Calculated properties

According to HSE, Mo3Zn2N (P4132) has a formation enthalpy of -0.1 eV atom⁻¹.
According to optB86b-vdW, LiGe2N3 (Cmc21, No. 36) has a formation enthalpy of -0.5 eV atom⁻¹.
At the HSE level, Ca2ZrTiGe2O10 (P-1, No. 2) shows a formation enthalpy of -2.8 eV atom⁻¹.
At the r²SCAN level, Mg4CuIn (I422, No. 97) shows a formation enthalpy of 0.0 eV atom⁻¹.
At the r²SCAN+U level, Li3FeV4O12 (C2, No. 5) shows a formation enthalpy of -2.3 eV atom⁻¹.
According to r²SCAN, ZnAl2Se4 (Fd-3m, No. 227) has a formation enthalpy of -0.9 eV atom⁻¹.
According to r²SCAN, CrB-type YGe (Cmcm, No. 63) has a formation enthalpy of -1.0 eV atom⁻¹.
As measured, Cd(OH)Cl (P63mc) has a formation enthalpy of -498 kJ/mol, or -1.29 eV/atom (powder, 298 K, observed value from the National Bureau of Standards thermochemical tables). At the HSE06+D3 level, Cd(OH)Cl (P63mc, No. 186) shows a formation enthalpy of -1.2 eV atom⁻¹.
At the r²SCAN+U level, HfV2O6 (Pbcn, No. 60) shows a formation enthalpy of -2.9 eV atom⁻¹.
At the r²SCAN+rVV10 level, CdI2-type HfS2 shows a formation enthalpy of -1.8 eV atom⁻¹.
According to r²SCAN, Hg4ZnSe5 (R3m, No. 160) has a formation enthalpy of -0.4 eV atom⁻¹.
According to r²SCAN, HgZn3Te4 (Pmn21, No. 31) has a formation enthalpy of -0.5 eV atom⁻¹.